First-principles data

B3LYP run on double perovskite Ca2InNbO6 finished: theoretical minimum direct energy gap = 5.46 eV
AFQMC run on euclase (BeAlSiO4(OH)), using the r²SCAN-relaxed structure (remark: in a supercell of 36 atoms, carried to the infinite crystal by the RPA) finished: V/N = 8.7 A^3/atom; vs lab value: volume 8.67 Å³/atom (diffraction)
OFR2 run on C15 LuFe2 finished: spin magnetic moment of Lu = 0.28 μB, spin magnetic moment of Fe = 1.88 μB; vs lab value: ordered moment 1.7 μB (for Fe, by neutron diffraction)
optB86b-vdW run on NaCl-type CaTe finished: a = 6.334 angstrom; vs lab value: a = 6.34 Å (rock-salt, 298 K)